Simulation summary

Formula; Symmetry; Case; Theory; Remark; Result; measured
Ru₃RhCo₆; P3m1; uniaxial [1-100] strain of +1.5%; PBEsol; -; avg. transverse strain εT -0.499 %; -
Rb₃SbF₆; R3; +2% equibiaxial strain in (0001), other strain components zero; r2SCAN; doubtful; hole conductivity effective mass (directional harmonic mean) 6.753 m_e; -
GaBiTe₂; R-3m; -; MACE-MPA-0 (machine-learned potential); -; bulk modulus K 30 GPa; -
Sc₃Mn₂Pd; P4/mmm; -; MACE-MPA-0 (machine-learned potential); -; "elastic stiffness c44 45.90 GPa; Hill-averaged Poisson ratio 0.290; longitudinal sound velocity vl (polycrystalline) 4.498 km s⁻¹; transverse sound velocity vt of the polycrystalline aggregate 2.448 km s⁻¹; ΘD (elastic) 312.8 K"; -
MoPd₄Ag; Pmmm; biaxially strained by +2.4% in the (010) plane; optPBE-vdW; -; volume 16.1 Å3/atom; -
AgSc4AlSe8; P-42m; -; PBEsol; -; volume 27.5 Å3/atom; -
MnGa₄; Im-3m; +2% equibiaxial strain in (110), other strain components zero; r2SCAN; not the ground state; "DOS within ~0.2 eV of EF 0.296 states/eV per atom; spin polarization near the Fermi level 73.48 %; largest atomic spin magnetic moment 1.242 μ_B; orbital contribution to the magnetic moment of the most magnetic element -0.005 μ_B; ΔE vs. the undeformed cell 9.689 meV per atom; mean in-plane normal stress in the tension-positive convention 4.344 GPa"; unstrained MnGa4 (cubic PtHg4 type, Im-3m): ordered moment 0.8 μB (for Mn, 1.5 K, neutron powder diffraction)
ordered HgSn₀.₅Ge₀.₅P₂; I-4; -; WC; -; volume 23.7 Å3/atom; -
double perovskite Sr₂AlTaO₆; -; biaxially strained by +1% in the (110) plane; r2SCAN; -; "strong-absorption edge at α = 10 × 10⁴ cm⁻¹ 4.832 eV; R at 589 nm 12.64 %; real refractive index (589 nm) 2.104; 589 nm extinction coefficient 0.000; real refractive index (193 nm) 1.656; 193 nm extinction coefficient 0.765"; -
SnZrSSe3; P21/m; -; HSE06+D3; -; mean bond length between the Zr site and its 6 nearest neighbours 2.666 Å; -
GdZn₂SiGe; I4mm; -; PBEsol; -; volume 17.7 Å3/atom; -
CaHfN₂; Imma; P-1-ordered; PET-OMat-S (machine-learned potential); -; "transverse sound velocity vt of the polycrystalline aggregate 4.086 km s⁻¹; ΘD (elastic) 571.6 K"; -
Li₂MnCl₄; I-42m; biaxially strained by +2.4% in the (001) plane; PBEsol; -; "largest atomic spin magnetic moment 4.330 μ_B; spin-orbit-induced magnetic anisotropy energy (positive for an easy axis) -0.002 meV per atom; MCA energy density (+ easy axis, − easy plane) -0.012 MJ/m³; orbital contribution to the magnetic moment of the most magnetic element 0.003 μ_B; ΔE vs. the undeformed cell 0.568 meV per atom; mean in-plane normal stress in the tension-positive convention 0.201 GPa"; -
BaPbHgO₂I₂; Cm; -; MACE-MPA-0+D3(BJ) (machine-learned potential); without LO-TO splitting; ω_max(Γ) 484 cm-1; -
Sc₂O₃; R-3c; -; Hartree-Fock; doubtful: it includes the strain energy of another functional's geometry; energy per atom referenced to the Pbca structure -27.60 meV per atom; -
ScAl2B5N8; P3m1; -; r2SCAN+D3(BJ); -; formation energy from the elements -0.51 eV per atom; -
ScFeO₃; R-3c; -; LDA; -; "DOS within ~0.2 eV of EF 0.554 states/eV per atom; spin polarization near the Fermi level -98.05 %; largest atomic spin magnetic moment 0.867 μ_B"; ScFeO3 (R3c): ordered moment 3.71 μB (for Fe, 5 K, neutron powder diffraction)
YV₂Ru₃; P4/mmm; under an applied pressure of 12 GPa; MACE-MPA-0 (machine-learned potential); -; volume 14.9 Å3/atom; -
Sr2CdGeN; P21/m; on the lattice of Sr2ZnGeN; PBEsol; -; ΘD (elastic) 254.4 K; -
BaPd2Si2; P4/nmm; -; MACE-MPA-0 (machine-learned potential); -; "elastic stiffness c44 37.40 GPa; Hill-averaged Poisson ratio 0.229; longitudinal sound velocity vl (polycrystalline) 3.314 km s⁻¹; transverse sound velocity vt of the polycrystalline aggregate 1.965 km s⁻¹; ΘD (elastic) 233.6 K"; -
K2CuC2O6; Fdd2; at 3 GPa; PBEsol; doubtful: the result may have an error that comes from the set-up or the analysis; hole conductivity effective mass (directional harmonic mean) 5.938 m_e; -
ordered Sr₀.₅Ca₀.₅NbO₃; Pmn2₁; uniaxial [010] strain of +1.5%; BEEF-vdW; -; theoretical electronic band gap 0.00 eV; -
CH4N2Se; P-421m; -; r2SCAN; -; hole conductivity effective mass (directional harmonic mean) 2.220 m_e; -
Ca3MgFe2O9; P-3m1; -; HSE06; -; volume 10.7 Å3/atom; -
YIr₂In; P6₃/mmc; uniaxial [1-100] strain of +3%; PET-MAD-S 1.6 (machine-learned potential); -; volume 19.8 Å3/atom; -
Sr2NiAu; P63/mmc; -; r2SCAN+rVV10; -; formation energy from the elements -0.31 eV per atom; -
Li2PbMnCl6; P-1; spins up-up-down; HSE06; -; theoretical electronic band gap 4.50 eV; -
Sb2SSe2; R3m; -; LDA; doubtful: it includes the strain energy of another functional's geometry; formation energy from the elements -0.29 eV per atom; -
HfTi2N3; P21/m; -; HSEsol; -; volume 9.9 Å3/atom; -
BaPbAu₂As₂; P-3m1; -; EV93; -; DOS within ~0.2 eV of EF 0.144 states/eV per atom; -
ordered Ge₀.₅Si₀.₅O₂; I4₁md; biaxially strained by +1.5% in the (001) plane; PET-OMAD-S (machine-learned potential); -; volume 8.8 Å3/atom; -
Ga₄Al₂As₃Sb₃; P3m1; biaxially strained by -1.5% in the (0001) plane; WC; -; theoretical electronic band gap 0.00 eV; -